When BeZn3S2Se2 [Cmm2] is calculated with hybrid DFT (HSE06), the calculated maximum gap around the Fermi energy is 3.252 eV and the calculated HOMO-LUMO gap is 3.252 eV.
We ran B1WC on a neutral Se vacancy in Sb2SeTe2 [P21/m] (40-atom cell) and found that its calculated maximum gap around the Fermi energy is 0.732 eV and its calculated HOMO-LUMO gap is 0.732 eV. Experiment gives undoped Sb2SeTe2 (R-3m) a band gap of 0.34 eV (296 K, optical transmission).